DFT (PBEsol) predicts that a W_Ti center in C49 TiSi2 (No. 63) (25% W substitution) has a lattice constant a of 3.499 Å, a lattice constant b of 13.31 Å, a lattice constant c of 3.567 Å, a mean distance from the doped site to its 10 nearest neighbours of 2.653 Å and a change in volume per atom of -0.489 %.
r2SCAN meta-GGA predicts that a C_N center (site 4 of 4) in ordered Ge1.5Si1.5N4 (No. 44) (1/16 substitution) has a lattice constant a of 5.662 Å, a lattice constant b of 5.645 Å, a lattice constant c of 8.036 Å, a mean distance from the doped site to its 4 nearest neighbours of 1.940 Å and a change in volume per atom of 1.090 %.
DFT-LDA predicts that La3Si3Sb (No. 187) has a lattice constant a of 4.622 Å and a lattice constant c of 9.901 Å.
DFT (PBEsol) predicts that a P_Ge center (site 4 of 4) in Si3Ge2Sn (No. 156) (1/12 substitution) has a lattice constant a of 4.031 Å, a lattice constant c of 19.67 Å, a mean distance from the doped site to its 4 nearest neighbours of 2.449 Å and a change in volume per atom of -0.382 %.
DFT (PBE) predicts that As substituting for S in CdS (I-4m2) (under -0.5% of biaxial strain in the (001) plane, 1 in 16) has a lattice constant a of 4.174 Å, a lattice constant c of 6.013 Å, a mean distance from the doped site to its 4 nearest neighbours of 2.607 Å and a change in volume per atom of 0.644 %.
PBE+D3(BJ) predicts that BiSbSTe2 (No. 160) has a lattice constant a of 4.212 Å, a lattice constant c of 28.71 Å, a density of 6.979 g/cm³, a mean distance to the nearest neighbour of 2.943 Å and a mean spacing of the layers of 9.571 Å.
r2SCAN meta-GGA gives ZrOsP (No. 157) a lattice constant a of 6.423 Å and a lattice constant c of 3.869 Å.
DFT (PBEsol) gives rock-salt TaC (Fm-3m) a lattice constant a of 4.443 Å. In the lab, TaC (Fm-3m) shows a = 4.445 Å (X-ray diffraction).
DFT (PBEsol) gives Pt substituting for Cu in Au3Cu (Cmmm) (12.5% Pt) a lattice constant a of 5.713 Å, a lattice constant b of 11.37 Å, a lattice constant c of 3.960 Å, a mean distance from the doped site to its 12 nearest neighbours of 2.844 Å and a change in volume per atom of 0.604 %.
r2SCAN meta-GGA predicts that scheelite SrWO4 (No. 88) has a lattice constant a of 5.445 Å and a lattice constant c of 11.94 Å. In experiments on it, a = 5.417, c = 11.951 Å (scheelite).
DFT (PBE) predicts that ordered Ge0.5Si0.5O2 (No. 14) has a lattice constant a of 5.169 Å, a lattice constant b of 4.370 Å, a lattice constant c of 5.168 Å and a β of the conventional cell of 114.3 °.
DFT (PBE) gives a Sn_Al center (next to 8 Al and 4 Ta) in TiTaAl6 (No. 123) (1/24 substitution) a lattice constant a of 3.870 Å, a lattice constant c of 8.648 Å, a mean distance from the doped site to its 12 nearest neighbours of 2.904 Å and a change in volume per atom of 1.550 %.
PBE+D3(BJ) gives Sb2SeTe2 (No. 160) a lattice constant a of 4.185 Å, a lattice constant c of 29.04 Å, a density of 6.533 g/cm³, a mean distance to the nearest neighbour of 2.948 Å and a mean spacing of the layers of 9.678 Å.
DFT (PBE) predicts that rock-salt BaTe (Fm-3m) has a lattice constant a of 7.076 Å. Measurements on it find a = 6.99 Å (rock-salt, 298 K).
DFT (PBE) gives a Se_P center (site 2 of 2) in In3P2As (No. 156) (12.5% Se substitution) a lattice constant a of 4.307 Å, a lattice constant c of 10.46 Å, a mean distance from the doped site to its 4 nearest neighbours of 2.773 Å and a change in volume per atom of 2.666 %.
PBE+D3(BJ) gives an I_Se center (site 3 of 5) in ordered WSe1.25Te0.75 (No. 156) (6.67% I substitution) a lattice constant a of 3.366 Å, a lattice constant c of 26.49 Å, a mean distance from the doped site to its 3 nearest neighbours of 2.787 Å and a change in volume per atom of 1.081 %.